DFT results

Au1 I7 Pb2 (space group P-1) | r2SCAN+rVV10 | crystallographic density Dx: 6.48 g/cm^3 | energy above the lowest-energy combination of other phases: -4 meV atom⁻¹ | E_coh per atom: 2.48 eV atom⁻¹
Ag1 Cs2 Sb1 Te4 (space group I-42m) | hybrid DFT (HSE06) | calculated smallest direct gap: 1.08 eV
Cd2 I7 La1 (space group C2/m) | HSE06+D3 | magnetic moment: 0.00 μ_B/atom
Cl1 Mg2 P1 (space group I-42d) | r2SCAN+rVV10 | magnetic moment: 0.00 μ_B/atom
Mg3 Sr1 Tl1 (space group I4mm) | DFT (r2SCAN) | cell volume per atom: 28.9 Å³/atom
Ac1 Cs2 La1 O4 (space group P-3m1) | hybrid DFT (HSE06) | calculated smallest direct gap: 4.08 eV | crystallographic density Dx: 6.59 g/cm^3 | energy above the lowest-energy combination of other phases: 7 meV atom⁻¹
Ba1 Ca1 Pt1 (space group Pnma), compare: mixture | DFT-PBE | DFT-PBE atomic volume: 31.21 Å³/atom | formation energy (DFT-PBE): -0.691 eV atom⁻¹
Y3Sc3ReTe2 (space group P-62m) | PBE, from the Fermi surface | average plasma frequency ωp: 1.79 eV
Al1 B1 Cs2 S4 (space group Fddd) | r2SCAN+rVV10 (remark: without LO-TO splitting) | highest Γ-point phonon frequency: 618 cm⁻¹
B2 C1 Ir2 Pa1 (space group I4/mmm) | DFT (r2SCAN) | max. atomic moment: 0.49 Bohr magnetons | magnetisation μ0M: 0.10 T | magnitude of the spin polarization at the Fermi level: 50 % | magnetic energy difference ΔE = E_other − EFM (lowest-energy other order): 19 meV per magnetic atom
monoclinic LiYO2 | hybrid DFT (HSE06) (remark: without LO-TO splitting) | highest Γ-point phonon frequency: 641 cm⁻¹
Co1 Nb4 Si1 (space group P4/mcc) | r2SCAN with the coupling to phonons | γ (r2SCAN): 23.09 mJ/(mol K²)
Mn5Se4S (space group R-3m) | r2SCAN+rVV10 | mh* along the heaviest direction: 1.00 mₑ | vertical energy spacing from the valence band edge to the next band below: 0.00 eV | minimum CB to CB+1 separation ΔE_min around the CBM: 0.00 eV | smallest energy separation to the next band among states near the valence band maximum: 0.00 eV
Bi3 La1 S6 (space group Pmc21) | r2SCAN+rVV10 | cell volume per atom: 25.1 Å³/atom
Br5 Ce1 Na1 (space group I-4) | r2SCAN+rVV10 | calculated band gap Eg: 1.28 eV
anti-K2NiF4-type Ba4As2O | DFT (r2SCAN) | magnetic moment: 0.00 μ_B/atom
Ca2 Ge3 Pt1 (space group P6/mmm) | r2SCAN+rVV10 | E_f: -0.82 eV atom⁻¹
B1 Hf2 N1 (space group R-3m) | PBEsol, quasi-harmonic to first order | αL (directional mean, 300 K, PBEsol): 5.6 ×10⁻⁶ K⁻¹ | PBEsol mean coefficient of linear thermal expansion (CLTE) between 300 and 1000 K: 6.7 ×10⁻⁶ K⁻¹ | GGA-PBEsol mean Grüneisen coefficient at room temperature: 1.47
Heusler Cu2TiIn (space group Fm-3m) | r2SCAN+rVV10 | magnetic moment: 0.00 μ_B/atom
C1 Ca1 Li2 (space group Pmmn) | DFT (r2SCAN) | cell volume per atom: 14.0 Å³/atom
Al1 Na1 Rb2 Sb2 (space group Ibam) | DD-RSH-CAM with spin-orbit coupling | calculated band gap Eg: 1.93 eV
Al1 Cl3 F6 (space group R-3) | hybrid DFT (HSE06) | calculated band gap Eg: 4.54 eV
Cs2 Li1 O4 P1 (space group Cmc21) | r2SCAN+rVV10 | calculated band gap Eg: 5.51 eV
ZrTi2O6 (space group P-31m) | r2SCAN+rVV10 | cell volume per atom: 11.0 Å³/atom
Cl3 Cs1 (space group R-3m) | DFT (r2SCAN) | magnetic moment: 0.00 μ_B/atom
Ba2 O6 Sb1 Ta1 (space group R3) | hybrid DFT (HSE06) | calculated smallest direct gap: 4.09 eV | crystallographic density Dx: 6.80 g/cm^3 | energy above the lowest-energy combination of other phases: 116 meV atom⁻¹
Ge3 Ru2 Sc3 (space group Cmcm) | DFT-PBEsol | E_f: -0.79 eV atom⁻¹
Ag2 Ca1 Ge2 (space group I4/mmm) | DFT (r2SCAN) | cell volume per atom: 20.4 Å³/atom; vs observed: volume 20.49 Å³/atom (diffraction)
KCo2As2 (space group I4/mmm) | anisotropic Eliashberg theory in PBEsol | Tc obtained by solving the anisotropic Eliashberg equations: 0.0 K
garnet-type Ca3In2Si3O12 | DFT (r2SCAN) | cell volume per atom: 11.7 Å³/atom; vs observed: volume 11.74 Å³/atom (diffraction)
Al1 Nb1 Ta6 (space group Pmn21) | DFT (r2SCAN) | crystallographic density Dx: 13.99 g/cm^3 | energy above the lowest-energy combination of other phases: 1 meV atom⁻¹ | E_coh per atom: 7.35 eV atom⁻¹ | DOS at EF: 0.96 per eV per atom
Cr1 Rb2 Se2 (space group Immm) | r2SCAN+rVV10, averaged at 300 K | average effective mass of holes: 2.71 mₑ